Calculated properties

- trigonal Al4 Fe7 In1 [#164]: HISS magnetic moment per atom 1.55 μ_B/atom
- cubic ordered Zr0.5Ti0.5Co [#225]: N12 magnetic moment per atom 0.27 μ_B/atom
- hexagonal Mn3 Sn1 [#194]: LDA magnetic moment per atom 1.04 μ_B/atom
- cubic As3 Mn4 Ru8 Sb1 [#221]: BEEF-vdW magnetic moment per atom 1.00 μ_B/atom
- Ti4WCu3 [P4/mmm], -4.5% biaxial strain in the (100) plane, other dimensions held: PBEsol magnetic moment per atom 0.20 μ_B/atom
- Nb3Co8Pt [P3m1], at 6 GPa: PBEsol magnetic moment per atom 0.13 μ_B/atom
- tetragonal Co1 Pt1 Ti1 Zn1 [#119]: HSE06 magnetic moment per atom 0.00 μ_B/atom
- orthorhombic Fe3 Se1 [#63]: optB88-vdW magnetic moment per atom 1.95 μ_B/atom
- orthorhombic Al6 Co5 Pt1 [#65]: PBEsol magnetic moment per atom 0.12 μ_B/atom
- rhombohedral Co3 S2 Sn2 [#166], (10-10) biaxial strain, ε∥ = -1.5%, ε⊥ = 0: PBEsol (remark: doubtful: the smearing may have much effect on the result) magnetic moment per atom 0.13 μ_B/atom; vs lab value: unstrained Co3 S2 Sn2 (shandite, R-3m): saturation moment per atom = 0.12 μB (single crystal, 5 K, VSM hysteresis loop with fit)
- hexagonal Mn1 S1 [#186]: PBEsol (remark: not the ground state) magnetic moment per atom 2.44 μ_B/atom
- Fe4Cd3Ge [P4/mmm]: PBEsol+SOC magnetic moment per atom 0.91 μ_B/atom
- hexagonal Ba1 Mo1 Se3 [#194], at p = 4 GPa: r²SCAN+SOC magnetic moment per atom 0.28 μ_B/atom
- tetragonal Al5 Co4 Mn1 [#123]: PBEsol+SOC magnetic moment per atom 0.18 μ_B/atom
- orthorhombic As2 Mn1 Pt1 Sr1 [#22]: r2SCAN magnetic moment per atom 0.00 μ_B/atom
- tetragonal Cr1 Fe5 Pd2 [#139]: PBEsol (remark: doubtful) magnetic moment per atom 0.99 μ_B/atom
- rhombohedral Ga1 Mn1 Ru2 [#166], (10-10)-plane biaxial strain: -1.5%: HSE12s magnetic moment per atom 0.10 μ_B/atom
- tetragonal Co1 Ge3 Pt4 [#139]: PBEsol magnetic moment per atom 0.00 μ_B/atom
- monoclinic Fe1 Mn1 Ni3 Pd2 Pt1 [#6]: PBEsol magnetic moment per atom 1.17 μ_B/atom
- Cl2 Co1, nanosheet: PBEsol magnetic moment per atom 1.00 μ_B/atom
- monoclinic Co1 Fe1 Pd4 [#11]: PBEsol magnetic moment per atom 1.03 μ_B/atom
- rhombohedral Al6 Co1 [#166], AFM, alternating (0001) planes: r2SCAN magnetic moment per atom 0.00 μ_B/atom
- orthorhombic Ir3 Mn1 [#63]: LDA magnetic moment per atom 0.00 μ_B/atom
- orthorhombic Co5 Mn3 [#25]: r2SCAN magnetic moment per atom 2.09 μ_B/atom
- rhombohedral Co4 Ga3 Ge1 [#166], fixed Co4Ga3Sn cell: PBEsol magnetic moment per atom 0.22 μ_B/atom
- Cu3Au-type Mn3Ge, (111)-plane biaxial strain: +1.6%: PBEsol+SOC magnetic moment per atom 1.82 μ_B/atom; vs lab value: unstrained Mn3Ge (D0_22, I4/mmm): saturation moment per atom = 0.23 μB (298 K, composition Mn3.4Ge)
- triclinic Cr3 Se4 [#2], (001) biaxial strain, ε∥ = +3%, ε⊥ = 0: PBEsol magnetic moment per atom 0.00 μ_B/atom
- rhombohedral Cr2 Te3 [#148], fixed Ti2Te3 cell: r2SCAN magnetic moment per atom 1.21 μ_B/atom; vs lab value: unstrained CrTe1.5 (alloy, P-31c): saturation moment per atom = 0.72 μB (5 K, magnetisation isotherm)
- RhMn [Pm-3m]: TM magnetic moment per atom 2.04 μ_B/atom
- Fe2GaAsO6 [R3]: PBE+U magnetic moment per atom 0.00 μ_B/atom
- NaMnAs [P4/nmm], at 4.5 GPa: HSE06 (remark: doubtful: it relaxed to a cell whose proportions differ from the given one's by over 8%) magnetic moment per atom 1.64 μ_B/atom
- D019 WCo3 [#194], AFM, alternating (0001) planes: r2SCAN magnetic moment per atom 0.00 μ_B/atom